Ta2ZrGe6 (No. 21) by r²SCAN => mean atomic volume 16.6 A^3/atom
Bi2CaSr4O2 (No. 123) by GGA-PBEsol => mean atomic volume 27.4 A^3/atom
CGe3 (No. 59) by GGA-PBEsol => mean atomic volume 16.9 A^3/atom
ZnCaO2 (No. 152) by MACE-MPA-0 (machine-learned potential) => mean atomic volume 14.4 A^3/atom
Ga2PdCaSi (No. 5) by r2SCAN+SOC => mean atomic volume 18.2 A^3/atom
Al2Co3W (No. 123) by PET-OMat-S (machine-learned potential) => mean atomic volume 12.1 A^3/atom
PbSnPd2F12 (No. 166) by GGA-PBEsol => mean atomic volume 13.1 A^3/atom
ordered Cd0.5Hg0.5Se0.5Te0.5 (No. 8) by MACE-MPA-0+D3(BJ) (machine-learned potential) => mean atomic volume 32.5 A^3/atom
Pt2RuZr6Si6 (No. 71) by r²SCAN => mean atomic volume 16.9 A^3/atom
GaHf6Sb2 (No. 189) by PET-MAD-S 1.6 (machine-learned potential) => mean atomic volume 21.1 A^3/atom
HgAg2SI2 (No. 36) by GGA-PBEsol => mean atomic volume 30.2 A^3/atom [measured: volume 30.60 Å³/atom (diffraction)]
MnPrSi (No. 129) by r²SCAN (remark: doubtful) => mean atomic volume 21.6 A^3/atom
AuBa4PTeS (No. 6) by HSE => mean atomic volume 37.5 A^3/atom
ZrTe5 (No. 63) by rev-vdW-DF2 => mean atomic volume 33.5 A^3/atom
HfZr2Ru3Ge2Si (Amm2) by MACE-MPA-0 (machine-learned potential) => mean atomic volume 16.3 A^3/atom
BiSrAs (No. 63) by GGA-PBEsol => mean atomic volume 29.4 A^3/atom